DFT (LDA) gives Pb3 S2 Se1 (space group P-3m1, #164) a computed band gap of 0.3 eV.

DFT (LDA) gives a thin (11-20)-oriented layer of C1 Ta2 (about 8 Å thick, with Hf for the outermost Ta) a computed band gap of 0.0 eV.

DFT-PBEsol gives a thin (10-10)-oriented layer of Te1 Zn1 (about 7 Å thick, with Se for the outermost Te) a computed band gap of 1.8 eV.

Experiment gives HfS2 (P-3m1) a band gap of 1.96 eV (n-type). optB86b-vdW predicts that a sheet of 1T-HfS2 (space group P-3m1) (1 layer) has a computed band gap of 1.2 eV.

In the lab, Bi2 Te3 (rhombohedral tetradymite, R-3m) shows a band gap of 0.14 eV (film, 10 layers, 300 K, ARPES). GLLB-SC gives a freestanding sheet of Bi2 Te3 (space group R-3m, #166) (1 layer) a computed band gap of 1.9 eV.

PW91 gives the (100) Ge1 Si1 Ti1 surface (space group Fdd2, #43) (4.9 Å film) a computed band gap of 0.0 eV.

Measurements on SiO2 (P42/mnm) find an optical gap of 8.75 eV (single crystal, 290 K, optical absorption threshold). DFT-HSE06 gives stishovite (SiO2) (space group P42/mnm) a computed band gap of 7.6 eV.

HSE06@PBE predicts that Ba1 Ca1 O6 Zr2 (space group P4/mmm, #123) has a computed band gap of 5.1 eV.

LAK predicts that GaAl2As2P (space group P3m1) has a computed band gap of 2.0 eV.

When bulk As1 Fe2 (P4/nmm) is measured, the band gap is 0 eV (metallic, no gap). DFT (LDA) gives the (001) As1 Fe2 surface (space group P4/nmm, #129) (11.5 Å film) a computed band gap of 0.0 eV.

DFT-PBEsol gives a (11-20) film of HfZr (about 8 Å thick, with Al for the outermost Hf) a computed band gap of 0.0 eV.

WC gives Ca1 Cd1 Se8 Y4 (space group F-43m, #216) a computed band gap of 1.2 eV.

When bulk PbSe (Fm-3m) is measured, the band gap is 0.27 eV (approximate). HSEsol predicts that the (110) rock-salt PbSe surface (4.3 Å film) has a computed band gap of 2.1 eV.

SCAN gives the (001) HfGa2-type TiAl$_{2}$ surface (18.1 Å film) a computed band gap of 0.0 eV.

RPBE gives the (010) ordered Hf$_{0.5}$Zr$_{0.5}$O$_{2}$ surface (space group Pc, #7) (10.6 Å film) a computed band gap of 4.1 eV.

PBE0@PBE predicts that Ge4 S2 Se1 Te1 (space group Cm, #8) has a computed band gap of 1.9 eV.

DFT-PBE gives a (10-10) film of BaTaS3 (about 12 Å thick, with O for the outermost S) a computed band gap of 0.0 eV.

Measurements on LaAlO3 (R-3c) find a band gap of 5.6 eV (single crystal, optical measurement). GW (G₀W₀@PBE) predicts that rhombohedral LaAlO$_{3}$ has a computed band gap of 5.8 eV.

DFT-r2SCAN gives Ge2 O6 Sn1 (space group C2, #5) a computed band gap of 3.3 eV.

DFT-PBE predicts that the (010) Co2 Pd4 Si3 surface (space group Amm2, #38) (15.5 Å film) has a computed band gap of 0.0 eV.

TPSS predicts that β-Y$_{2}$Si$_{2}$O$_{7}$ has a computed band gap of 5.1 eV.

When LuVO4 (I41/amd) is measured, the optical gap is 3.76 eV (at an unstated temperature, by optical absorption, on a single crystal). DFT-PBE predicts that scheelite-type LuVO$_{4}$ has a computed band gap of 2.5 eV.

PW91 gives the (11-20) In2 N1 P1 surface (space group P3m1, #156) (3.9 Å film) a computed band gap of 1.6 eV.

HSE06@PBE predicts that a freestanding sheet of As1 Ga1 P2 Se6 (space group R3, #146) (1 layer) has a computed band gap of 1.6 eV.